compound & space group & system & theory & remark & result & observed \\
\hline
orthorhombic V-W-Rh compound VWRh10 & Imm2, #44 & - & PBEsol & - & theoretical density 12.89 g/cm³; average nearest-neighbour interatomic distance 2.643 Å; a-axis length 8.100 Å; lattice constant b 8.591 Å; cell length c 4.678 Å; ⟨dNN⟩ (W site, 12-fold coordination) 2.685 Å & - \\
cubic barium tin sulfide BaSnS3 & Pm-3m, #221 & at 12 GPa & vdW-DF-cx & - & mean atomic volume 23 Å^3/atom & - \\
hexagonal zirconium chromium aluminum nitride Zr4CrAlN2 & P-6m2, #187 & - & r2SCAN-L & doubtful & density of states N(E) averaged over approximately EF ± 0.2 eV 1.179 states/eV per atom & - \\
cubic Li-Nb-Ir-Al compound LiNbIrAl & F-43m, #216 & - & r²SCAN & - & mean atomic volume 14 Å^3/atom & - \\
rhombohedral cadmium metagermanate (CdGeO3) & R-3c, #167 & at 5 GPa & HSE06+D3(BJ) & - & calculated band gap 3.1 eV & - \\
tetragonal ordered AlP0.2Sb0.8 & I-4, #82 & at 1.5 GPa & PBEsol & doubtful & average electron effective mass 0.32 m_e & - \\
tetragonal Ni-Ag compound Ni8Ag & I4/mmm, #139 & - & MACE-MPA-0 (machine-learned potential) & - & elastic stiffness constant C44 114.8 GPa; νH 0.314; longitudinal sound velocity vl (polycrystalline) 5.593 km s⁻¹; polycrystalline shear wave velocity 2.914 km s⁻¹; Debye temperature from elastic constants 428.0 K & - \\
CH4N2S & P21/c & at 4 GPa & vdW-DF3-opt1 & - & calculated minimum vertical band gap 4.035 eV & - \\
ScNbO4 & P-4m2 & - & WC & doubtful & average electron effective mass 0.58 m_e & - \\
RbAgPtF6 & P312 & - & PET-MAD-S 1.6 (machine-learned potential) & without LO-TO splitting & highest optical phonon frequency at Γ 588 cm-1 & - \\
orthorhombic LaTaN2O & Fmmm, #69 & biaxially strained by +1.5% in the (100) plane & B3PW91 & - & calculated band gap 2.0 eV & unstrained LaTaN2O (phase not stated): optical gap = 2.0 eV (powder, diffuse reflectance onset) \\
CsSnBiBr6 & P-31m & - & PET-OMAD-S+D3(BJ) (machine-learned potential) & - & K0 12 GPa & - \\
tetragonal Ti-Ru-Fe compound Ti5RuFe4 & P4/mmm, #123 & +2.4% uniaxial strain parallel to [110] & PBEsol & - & density of states N(E) averaged over approximately EF ± 0.2 eV 0.343 states/eV per atom; E(ε) − E(0) 5.115 meV/atom; uniaxial stress σ (positive in tension) 5.638 GPa & - \\
cubic barium iron bismuth oxide Ba2FeBiO6 & Fm-3m, #225 & - & r²SCAN & not the ground state & a-axis length 8.292 Å; theoretical density 7.402 g/cm³ & - \\
Si5Ge6C & Pm & at 6 GPa & GFN1-xTB (tight binding) & - & density of states N(E) averaged over approximately EF ± 0.4 eV 0.125 states/eV per atom & - \\
monoclinic Cd4GeSiO8 & P2/m, #10 & biaxially strained by +2.4% in the (010) plane & evGW0@r2SCAN & - & calculated band gap 1.8 eV & - \\
tetragonal cobalt palladium silicide CoPd5Si3 & I-4m2, #119 & - & r²SCAN & - & K0 181 GPa & - \\
InGaB4 & Immm & - & PBEsol & - & ΔEf 0.4 eV atom⁻¹ & - \\
cubic lanthanum silicide LaSi3 & Pm-3m, #221 & - & LDA & - & Debye temperature from elastic constants 421.8 K & - \\
monoclinic Lu6O3N2 & C2/m, #12 & biaxially strained by -1.5% in the (100) plane & HSE12 & - & density of states N(E) averaged over approximately EF ± 0.4 eV 0.261 states/eV per atom & - \\
tetragonal Sc-Rh-Pd compound Sc5RhPd4 & P4/mmm, #123 & biaxially strained by +1% in the (100) plane & MACE-MPA-0 (machine-learned potential) & - & E(ε) − E(0) 1.427 meV/atom; average in-plane stress (σxx + σyy)/2 (tensile > 0) 1.274 GPa & - \\
trigonal Ca3Ga3Si2SbO14 & P321, #150 & - & HSE06 & - & a-axis length 8.130 Å; cell length c 4.998 Å; theoretical density 4.245 g/cm³; average nearest-neighbour interatomic distance 1.820 Å; min. Ga–1NN distance 1.833 Å; longest Ga bond length in the first coordination shell 1.858 Å & - \\
In4P2NSb & Pmm2 & - & PBEsol & - & ΔEf 0.0 eV atom⁻¹ & - \\
orthorhombic indium antimonide (InSb) & Cmcm, #63 & at 1 GPa & PET-OMAD-S (machine-learned potential) & - & mean atomic volume 27 Å^3/atom & InSb (F-43m) at ambient pressure: volume = 33.98 Å³/atom (diffraction) \\
trigonal calcium copper arsenide CaCu5As4 & P-3m1, #164 & - & r²SCAN & - & theoretical density 6.292 g/cm³; average nearest-neighbour interatomic distance 2.496 Å; a-axis length 4.128 Å; cell length c 11.76 Å; mean first-shell distance at the Cu site 2.491 Å & - \\
rhombohedral lithium iridium silver oxide LiIr2AgO6 & R3, #146 & uniaxial strain ∥ [11-20]: +2%, transverse dimensions constant & BEEF-vdW & - & density of states N(E) averaged over approximately EF ± 0.2 eV 0.681 states/eV per atom & - \\
monoclinic Ta-W-Mo compound Ta2WMo6 & C2/m, #12 & +2% uniaxial strain parallel to [001] & PBEsol & - & density of states N(E) averaged over approximately EF ± 0.2 eV 0.495 states/eV per atom; E(ε) − E(0) 6.062 meV/atom; uniaxial stress σ (positive in tension) 6.063 GPa & - \\
Ti3Te4 & R-3 & -1% biaxial strain in the (0001) plane & PBEsol & - & calculated band gap 0.0 eV & - \\
monoclinic Na2Li2TiS2O2 & C2/m, #12 & at 4 GPa & r²SCAN & - & 50th-percentile optical transition energy 4.792 eV & - \\
rhombohedral rubidium chloride (RbCl) & R3m, #160 & - & PET-MAD-S 1.6 (machine-learned potential) & - & mean atomic volume 36 Å^3/atom & RbCl (Fm-3m): volume = 35.63 Å³/atom (diffraction) \\
orthorhombic Sc4SiSe2S & Cmmm, #65 & - & HSE06 & - & calculated band gap 0.0 eV & - \\
Pd3Cd & P63/mmc & - & HSE06 & - & ΔEf -0.4 eV atom⁻¹ & - \\